First-principles data

- ordered AlAs₀.₅P₀.₅ in R3m, rhombohedral, (11-20)-plane biaxial strain: +0.5%: PBEsol lowest zone-centre optic mode frequency (negative when imaginary) 61.83 cm^-1, ⟨ε_∞⟩ 8.932, static refractive index n(0) averaged over directions 2.989
- matlockite-type BaFCl in P4/nmm, tetragonal: PBE computed VBM–CBM gap 5.43 eV
- Ga2AlN3 in Cc: PBE density 5.069 g cm⁻³, mean NN distance 1.924 angstrom, cell length a 5.510 angstrom, unit-cell parameter b 9.543 angstrom, c-axis lattice parameter 5.510 angstrom, cell angle beta (conventional cell) 109.5 degrees
- PdMg₂ in Fm-3m, cubic: rev-vdW-DF2 volume 20.6 Å^3/atom
- lanthanum yttrium oxide (LaYO₃) in P3m1, trigonal, (0001)-plane biaxial strain: +3%: vdW-DF-cx (remark: without LO-TO splitting) highest Γ-point phonon frequency 495 cm^-1
- zinc-blende lithium bromide: PBEsol volume 24.5 Å^3/atom [experiment: LiBr (Fm-3m): volume = 20.81 Å³/atom (diffraction)]
- CsBaClI2 in P4/mmm, on the lattice of CsPbClI2: PBE mean NN distance 3.287 angstrom, ⟨d⟩ from the Ba site to its 6 NNs 3.098 angstrom
- KLaPt₂Sb₂ in Pmm2, orthorhombic, (001)-plane biaxial strain: -0.5%: PBE N(E) within ~0.2 eV of E_F 0.558 states/eV per atom, energy difference ΔE with respect to the unstrained lattice 0.346 meV atom⁻¹, average of the two in-plane principal stresses (tension taken as positive) -0.406 GPa
- CrAu₄ in I4/m, tetragonal, FM state: PBE cell length a 6.523 angstrom, c-axis lattice parameter 4.085 angstrom, density 16.05 g cm⁻³, mean NN distance 2.878 angstrom
- Sr₂TiMnO₆ in P4/mmm, tetragonal, (001)-plane biaxial strain: -0.8%: SCAN (remark: not the ground state) highest spin magnetic moment among all atomic sites 2.601 μB
- TaNb₅P₆ in R32, rhombohedral, at a pressure of 3 GPa: PET-OMat-S (machine-learned potential) volume 15.9 Å^3/atom
- HfSnCl₈ in P2, monoclinic: PET-MAD-S 1.6+D3(BJ) (machine-learned potential) volume 27.0 Å^3/atom
- Hg₂Mg₄Se₅Te in P3m1, trigonal: PBEsol ΔE_f -0.83 eV atom⁻¹
- Li2CuBr3 in P-3m1: r2SCAN+D3(BJ) (remark: doubtful: it includes the strain energy of another functional's geometry) ΔE_f -1.36 eV atom⁻¹
- HfTa in P4/mmm, tetragonal: MACE-MPA-0 (machine-learned potential) volume 20.2 Å^3/atom
- Sn₃As₂ in Pn-3m, cubic: PBEsol volume 29.9 Å^3/atom
- Zr4AlCd in P-6m2: PBEsol density 6.744 g cm⁻³, mean NN distance 2.811 angstrom, cell length a 4.909 angstrom, c-axis lattice parameter 5.950 angstrom, ⟨d⟩ from the Cd site to its 11 NNs 3.087 angstrom
- SRO (SrRuO₃) in I4/mcm, tetragonal, (100)-plane biaxial strain: -2.4%: PBE c-axis lattice parameter 7.840 angstrom, density 6.504 g cm⁻³, mean NN distance 2.089 angstrom, shortest bond length from O to its first coordination sphere 1.960 angstrom, maximum first-shell O–neighbour separation r_max 1.998 angstrom, strain perpendicular to the (100) plane 2.326 % [experiment: unstrained SrRuO3 (orthorhombic perovskite, Pnma): density = 6518 kg/m³]
- face-centered tetragonal indium, at a pressure of 8 GPa: PBE+D4 N(E) within ~0.2 eV of E_F 0.415 states/eV per atom, avg. Fermi velocity v_F 15.96 10⁵ m/s, intraband plasma frequency ω_p (isotropic average) 11.61 eV, bare in-plane plasma frequency ω_p,ab 11.54 eV, free-carrier plasma energy in the c direction 11.76 eV, orientation-averaged ρλ product 6.227 10⁻¹⁶ Ω m² [experiment: In (I4/mmm) at ambient pressure: plasma energy = 10.9 eV (unrestricted Drude plus two-Lorentz fit)]
- Au₂SnBi in P-6m2, hexagonal: PBEsol (remark: doubtful) avg. Fermi velocity v_F 8.239 10⁵ m/s
- ordered Hf₀.₇₅Zr₀.₂₅O₂ in P-4m2, tetragonal: r2SCAN computed direct band gap 4.886 eV
- Ta₃VO₁₀ in Amm2, orthorhombic: r2SCAN volume 16.3 Å^3/atom
- MnCuSSe, ultrathin sheet: HSE06 (remark: not the ground state) highest spin magnetic moment among all atomic sites 4.121 μB
- CdHgSTe in R3m, +1.5% biaxial strain in the (0001) plane: PBE volume 32.0 Å^3/atom